tetragonal Pd$_{2}$InGa (P4/mmm, tetragonal); HSE; near-Fermi-level density of states (DOS, window half-width ≈ 0.2 eV): 0.304 states/eV per atom; mean Fermi velocity ⟨v$_{F}$⟩: 9.329 10⁵ m/s; Hill-averaged shear modulus G$_{H}$: 39.36 GPa; Hill-averaged Young's modulus: 107.7 GPa; single-crystal elastic constant C11: 173.8 GPa; single-crystal elastic constant C12: 120.4 GPa
monoclinic CaWO$_{4}$ (P2/c, monoclinic), +0.8% equibiaxial strain in (100); vdW-DF-cx; cell volume per atom: 12.7 Å3/atom [measured: unstrained CaWO4 (I41/a): volume 13.03 Å³/atom (diffraction)]
BaZrO3 (R-3); HSE; theoretical electronic band gap: 5.97 eV [measured: BaZrO3 (Pm-3m): band gap 4.97 eV (powder, 295 K, diffuse reflectance)]
tetragonal AgCu$_{2}$AsO$_{4}$ (I$\bar{4}$2m, tetragonal); MACE-MPA-0 (machine-learned potential) (remark: doubtful: it relaxed to a cell whose proportions differ from the given one's by over 8%); cell volume per atom: 13.3 Å3/atom
monoclinic Sr$_{5}$Te$_{3}$SSe (Cm, monoclinic); SevenNet-0 (machine-learned potential); bulk modulus B$_{0}$: 35 GPa
Hf3S4Te2 (C2/m), -1% biaxial strain in the (100) plane; LDA; theoretical electronic band gap: 0.00 eV
monoclinic Sr$_{3}$CaSe$_{8}$ (P2, monoclinic); PBE0 (remark: doubtful: it includes the strain energy of another functional's geometry); alloy formation enthalpy from the C2/c parent compounds SrSe$_{2}$ and CaSe$_{2}$: 3.720 meV/atom
tetragonal TaPt$_{4}$ (I4/m, tetragonal); r²SCAN; formation enthalpy: -0.59 eV/atom
monoclinic GaVO$_{4}$ (C2/m, monoclinic); G0W0+BSE; binding energy E$_{bind}$ of the lowest momentum-direct exciton: 1.036 eV; E$_{X}$ (lowest bright state): 3.752 eV; 589 nm refractive index with excitonic contributions included: 2.244
Na2LiInI4 (I4/mmm); PET-OMat-S (machine-learned potential); Hill-averaged shear modulus G$_{H}$: 7.67 GPa; Hill-averaged Young's modulus: 19.54 GPa; single-crystal elastic constant C11: 28.38 GPa; single-crystal elastic constant C12: 4.62 GPa; single-crystal elastic constant C13: 7.47 GPa; single-crystal elastic constant C33: 35.45 GPa
hexagonal SrPdO$_{3}$ (P6$_{3}$mc, hexagonal); GGA-PBEsol; conduction-band effective mass: 1.80 mₑ
cubic ZrCu$_{2}$Sn (Fm$\bar{3}$m, cubic); GGA-PBEsol; single-crystal elastic constant C44: 45.98 GPa; ν$_{VRH}$: 0.385; polycrystalline longitudinal sound velocity: 4.468 km s⁻¹; transverse sound velocity v$_{t}$ of the polycrystalline aggregate: 1.930 km s⁻¹; Debye temperature Θ$_{D}$ from the average sound velocity: 256.8 K
monoclinic Co$_{2}$SbAsS$_{2}$ (P2$_{1}$, monoclinic); HSE; D$_{calc}$: 6.827 g/cm³; mean nearest-neighbor separation: 2.306 angstrom; unit-cell edge length a: 5.687 angstrom; lattice constant b: 5.687 angstrom; lattice parameter c: 5.696 angstrom; cell angle beta (conventional cell): 90.64 degrees
trigonal Fe$_{2}$Ga$_{2}$S$_{5}$ (P$\bar{3}$m1, trigonal); LDA (remark: not the ground state; doubtful); near-Fermi-level density of states (DOS, window half-width ≈ 0.2 eV): 0.947 states/eV per atom
orthorhombic InGa$_{3}$P$_{2}$Sb$_{2}$ (Amm2, orthorhombic); GGA-PBEsol; lowest optical phonon frequency at Γ (imaginary shown as negative): 44.27 cm⁻¹
BeCdZn2Se4 (R3m); r²SCAN; formation enthalpy: -0.79 eV/atom
Sc4Al3N7 (R-3m); r²SCAN; formation enthalpy: -1.78 eV/atom
cubic WO$_{3}$, +6.75% [001]/[110] shear strain; HISS+SOC; theoretical electronic band gap: 2.09 eV [measured: unstrained WO3 (phase not stated): band gap 2.8 eV (orthorhombic)]
trigonal MoVS$_{2}$Se$_{2}$ (P3m1, trigonal), at a pressure of 3 GPa; BEEF-vdW; near-Fermi-level density of states (DOS, window half-width ≈ 0.2 eV): 0.248 states/eV per atom; spin polarization ratio near the Fermi energy: -54.64 %; maximum local spin moment: 0.841 μB
rhombohedral Mg$_{2}$CdZnS$_{4}$ (R3m, rhombohedral); PBEsol+D3(BJ); cell volume per atom: 21.6 Å3/atom
orthorhombic RbCa$_{2}$Cl$_{5}$ (Immm, orthorhombic); LDA; conduction-band effective mass: 0.40 mₑ
trigonal RbNiAsF$_{6}$ (P3, trigonal), in the unit cell of RbNiSbF$_{6}$; GGA-PBEsol; maximum local spin moment: 1.645 μB
cubic OsO$_{2}$ (Pa$\bar{3}$, cubic); r²SCAN; intrinsic resistivity at 300 K: 21.4 micro-ohm cm [measured: OsO2 (P42/mnm): resistivity 16 μΩ cm (single crystal, 295 K)]
tetragonal LaBiO$_{2}$S (I4mm, tetragonal); GGA-PBEsol; bulk modulus B$_{0}$: 78 GPa
Zr3GeO8 (P-43m); GW (G0W0 from LDA); theoretical direct band gap: 5.782 eV
V2MoIr (P4/mmm); r²SCAN; formation enthalpy: -0.37 eV/atom
rhombohedral InGaTe$_{2}$ (R3m, rhombohedral); rVV10; formation enthalpy: -0.30 eV/atom
orthorhombic Ti$_{3}$Mo$_{2}$Zn (Cmmm, orthorhombic); GGA-PBEsol; intrinsic resistivity at 300 K: 25.9 micro-ohm cm
cubic CaMgLa$_{2}$ (Fm$\bar{3}$m, cubic); GGA-PBEsol; bulk modulus B$_{0}$: 30 GPa
tetragonal Co$_{4}$GeSi (P4/mmm, tetragonal); AM05; cell volume per atom: 12.2 Å3/atom
rhombohedral Hf$_{2}$ZnN (R$\bar{3}$m, rhombohedral); HSE; near-Fermi-level density of states (DOS, window half-width ≈ 0.2 eV): 0.289 states/eV per atom; mean Fermi velocity ⟨v$_{F}$⟩: 5.968 10⁵ m/s
delta-Pd$_{2}$Al$_{3}$ (P$\bar{3}$m1, trigonal), at a pressure of 4.5 GPa; LDA (remark: without LO-TO splitting); ω$_{max}$(Γ): 363 cm⁻¹